Computed values

Q: What does DFT-LDA give for a (110)-oriented tetragonal Ag-Cu compound Ag$_9$Cu surface (P4/m, No. 83) (4.5 Å film) (remark: doubtful: the k-mesh, or the interpolation on it, may be too coarse)?
A: The electronic density of states near the Fermi level (within about 0.2 eV) is 0.235 states/eV per atom.

Task: estimate the TPSS result for a neutral zinc-on-tellurium antisite defect (site 5 of 5) in monoclinic Se1 Te5 Zn6 (Pm, No. 6) (24-atom cell).
Answer: computed largest gap near E$_F$ 0.220 eV and computed E$_{LUMO}$ − E$_{HOMO}$ 0.000 eV

Q: What does MACE-MPA-0 (machine-learned potential) give for an oxygen atom occupying a nitrogen lattice site (site 5 of 5) in rhombohedral indium gallium nitride (In$_4$GaN$_5$) (R3m, No. 160) (1 in 15)?
A: The substitutional energy is -2.79 eV.

Q: What does DFT (r2SCAN) give for a (11$\bar{2}$0) slab of hexagonal manganese aluminum tin carbide (Mn$_4$AlSnC$_2$) (P$\bar{6}$m2, No. 187) (7.3 Å film) (remark: not the ground state; doubtful)?
A: The surface energy is 1.42 J/m2.

Task: estimate the rVV10 result for a 2D slab of orthorhombic chromium gallium selenide (CrGaSe$_3$) (Cmc2$_1$, No. 36) (1 layer).
Answer: net magnetization 0.60 μ_B/atom

Task: estimate the DFT (r2SCAN) result for spinel Mg$_2$VO$_4$.
Answer: spin polarization near E$_F$ 99.86 % and largest local magnetic moment (spin contribution) 0.813 Bohr magnetons

Q: What does PBEsol+DMFT give for monoclinic silver nickel oxide (AgNiO$_2$) (C2/m, No. 12)?
A: The max. long-lived d moment (PM state) is 0.953 Bohr magnetons, the max. instantaneous d moment is 1.429 Bohr magnetons and the effective mass enhancement is 3.859.

Q: What does SOGGA give for Mg2HgZn2Se5 (I-4m2)?
A: The computed band gap is 0.83 eV.

Q: What does mBEEF give for tetragonal cadmium mercury zinc sulfide (CdHg$_2$ZnS$_4$) (I$\bar{4}$2m, No. 121)?
A: The conduction-band effective mass is 0.11 m_e.

Task: estimate the r²SCAN+rVV10 result for a neutral vacancy on the selenium sublattice (site 2 of 2) in trigonal Mo4 S1 Se2 Te5 (P3m1, No. 156) (36-atom cell).
Answer: mean radial shift ⟨Δr⟩ of the defect's first neighbours (negative if inward) 0.086 Å and maximum host-atom displacement 0.171 Å

Task: estimate the GAM result for hexagonal beryllium hafnium silicide (BeHfSi) (P6$_3$/mmc, No. 194).
Answer: volume per atom 13.2 Å³ per atom

Task: estimate the r²SCAN+SOC result for a (11$\bar{2}$0) slab of hexagonal calcium copper antimonide (CaCuSb) (P6$_3$/mmc, No. 194) (4.4 Å film).
Answer: ionisation energy 4.25 eV

Task: estimate the hybrid DFT (HSE06) result for a (110)-oriented cubic BP surface (14.4 Å film).
Answer: computed lowest direct bandgap 2.191 eV
In the lab, BP (F-43m) shows a smallest direct gap of 4.25 eV (film, photo- and electroreflectance).

Q: What does AM05 give for an arsenic atom occupying a nickel lattice site (site 2 of 2) in alpha-NiMoO$_4$ (C2/m, No. 12) (1 in 4)?
A: The total spin moment per cell is 5 Bohr magnetons and the largest local magnetic moment (spin contribution) is 1.385 Bohr magnetons.

Task: estimate the DFT (r2SCAN) result for cubic Ge1 Mn2 S4 (Fd$\bar{3}$m, No. 227).
Answer: electronic density of states near the Fermi level (within about 0.4 eV) 0.284 states/eV per atom, spin polarization near E$_F$ 70.32 % and largest local magnetic moment (spin contribution) 4.389 Bohr magnetons
Measurements on Ge1 Mn2 S4 (orthorhombic, Pnma) find an ordered moment of 4.7 μB (for Mn, 4.2 K).

Q: What does hybrid DFT (HSE06) give for orthorhombic scandium tantalum oxide (ScTaO$_4$) (Pmn2$_1$, No. 31)?
A: The formation energy is -3.26 eV per atom.